Computed values

Compound, Space group, Functional, Remark, Result, observed
NaCo2O4, Pmmn, r2SCAN, the magnetic order is undecided, maximum local magnetic moment 0.39 μB; saturation magnetization 0.00 T; abs(P(EF)) 0.0 %; energy of the lowest non-ferromagnetic order relative to the ferromagnetic state -1 meV per magnetic atom, "Na0.5CoO2 (alloy, Pmmn): ordered moment = 0.34 μB (for Co, Co1 site (larger moment), low temperature, neutron diffraction)"
Al₂O₁₃Sb₄, #12, r2SCAN, -, cell volume per atom 12.5 Å³ per atom, -
copper beryllium sulfide Cu₂BeS₂, #72, HSE06, -, cell volume per atom 14.9 Å³ per atom, -
potassium ruthenium bromide K₂RuBr₆, #139, r2SCAN+rVV10, -, theoretical band gap Eg 0.32 eV, -
B₄GeZr₃, #187, PBE, -, net spin moment 0.00 μ_B/atom, -
beryllium manganese nitride BeMn₂N₂, #139, r2SCAN, -, theoretical band gap Eg 0.47 eV, -
Ca₂OSb₂Yb₂, #139, r2SCAN+rVV10, -, K0 59 GPa, -
tin niobium oxide SnNb₂O₆, #15, r2SCAN, -, net spin moment 0.00 μ_B/atom, -
Pt-In-Al compound Pt₈In₂Al, #123, r2SCAN, -, K0 206 GPa, -
HOTl, #160, rev-vdW-DF2, -, net spin moment 0.00 μ_B/atom, -
antiperovskite Mn3NiN, Pm-3m, r2SCAN, -, cell volume per atom 11.7 Å³ per atom, volume = 11.74 Å³/atom (diffraction)
BeEuS₄Si, #23, r2SCAN+rVV10, -, theoretical band gap Eg 0.89 eV, -
NRu₂SiSm, #63, PBE, -, calculated density 8.62 g/cc; E_compound − E_competing phases 81 meV/atom; density of states at the Fermi level 0.43 per eV per atom, -
Mn-Pt-Be-Ga compound MnPtBeGa, #119, r2SCAN, -, theoretical band gap Eg 0.00 eV, -
GaAl3As4, I-42m, r2SCAN+rVV10, -, cell volume per atom 22.7 Å³ per atom, -
antiperovskite CCo₃Mg, -, r2SCAN, -, cell volume per atom 10.7 Å³ per atom, -